DFT results

With DFT-PBEsol, we obtain for moissanite-6H (silicon carbide) (initial space group P63mc) a unit-cell edge length a of 3.084 Å, a unit-cell edge length c of 15.13 Å, a density of 3.204 g/cm^3, an average nearest-neighbor distance of 1.889 Å and a minimum Si–neighbor distance d_min of 1.888 Å. As measured, SiC (P63mc) has a = 3.082, c = 15.112 Å (6H) and a density of 3.2 g/cm³ (α (6H)). With SevenNet-l3i5 (machine-learned potential), we obtain for InB5N6 [P3m1] a V/N of 7.4 Å³/atom. With DFT-PBE, we obtain for InLiO [P4/mmm, no. 123] (+1% equibiaxial strain in (001)) a DOS near E_F (about ±0.2 eV) of 0.162 states/eV per atom, an elastic strain energy of 1.160 meV/atom and an average in-plane stress (tensile positive) of 1.291 GPa. Calculations on SrAl2ZrO6 [R32] with DFT-r2SCAN (remark: doubtful) yield a hole effective mass m_h* harmonically averaged over directions of 1.931 m₀. With MACE-MPA-0 (machine-learned potential), we obtain for SrSc2ZrO6 [R32, no. 155] a V/N of 13.0 Å³/atom. Calculations on wurtzite zinc sulfide with HSE06@PBE yield a calculated E_g of 3.46 eV. In experiments on it, the band gap is 3.91 eV (2H, 2 K, gap at Gamma). With SevenNet-0 (machine-learned potential), we obtain for AlTaSe4 [I41md] (remark: without LO-TO splitting) a highest Γ-point phonon frequency of 300 1/cm. Calculations on LaCu2InO4 [C2/m, no. 12] (+2% equibiaxial strain in (001)) with SevenNet-0 (machine-learned potential) yield an elastic strain energy of 4.955 meV/atom and an average in-plane stress (tensile positive) of 2.464 GPa. With PET-OMAD-S (machine-learned potential), we obtain for Hf3Ta2 [P3m1, no. 156] a V/N of 20.0 Å³/atom. With DFT-PBE, we obtain for Au2GaSb [Pmn21, no. 31] a calculated E_g of 0.00 eV. With PET-OMat-S (machine-learned potential), we obtain for ZrTaTi2Si4 [Pmm2] an E_f of -0.45 eV per atom. With DFT-HSE06, we obtain for FeB2 [Pnma] a calculated minimum direct energy gap of 1.415 eV. With DFT-PBE, we obtain for GeSiN2O [Cm, no. 8] (-2% axial strain in the [100] direction) an elastic strain energy of 3.224 meV/atom and a uniaxial stress (+ tensile, − compressive) of -3.593 GPa. With HSEsol, we obtain for GeSi2O6 [C222] a calculated E_g of 6.47 eV. Calculations on In3Al3PAs5 [Cm, no. 8] (-4.5% axial strain in the [001] direction) with DFT-PBEsol yield a longest In bond length in the first coordination shell of 2.629 Å and a strain averaged over the two transverse directions of 1.213 %. With PBE0, we obtain for Al3P2As [P3m1, no. 156] (+0.75% axial strain in the [0001] direction) a calculated minimum direct energy gap of 3.972 eV. Calculations on PtInAl [F-43m, no. 216] with DFT-r2SCAN yield a DOS near E_F (about ±0.2 eV) of 0.365 states/eV per atom and a Fermi velocity averaged over the Fermi surface of 11.33 10⁵ m/s. With DFT-PBE, we obtain for TaNbCN [Pmm2, no. 25] an E_f of -0.72 eV per atom. Calculations on Fe2CoPt [Cmcm, no. 63] ([010], [100] shear strain component = +4.5%) with DFT-r2SCAN yield a net magnetization of 2.02 μB/atom. Calculations on olivine LiFeAsO4 [Pnma] with DFT-PBEsol yield an E_f of -1.39 eV per atom. With DFT (LDA), we obtain for InCuNiSn [F-43m, no. 216] (remark: doubtful: it includes the strain energy of another functional's geometry) an E_f of 0.36 eV per atom. Calculations on In2SeS [P-6m2, no. 187] (at p = 0.5 GPa) with PBE+D3(BJ) yield a V/N of 27.3 Å³/atom. Calculations on LuAu2In [Fm-3m] with DFT-PBE yield a DOS near E_F (about ±0.2 eV) of 0.416 states/eV per atom and a Fermi velocity averaged over the Fermi surface of 9.019 10⁵ m/s. With DFT (LDA), we obtain for cubic strontium titanate [Pm-3m, no. 221] (-1% axial strain in the [001] direction) a V/N of 11.4 Å³/atom. Experiment gives unstrained SrTiO3 (Pm-3m) a volume of 11.91 Å³/atom (diffraction).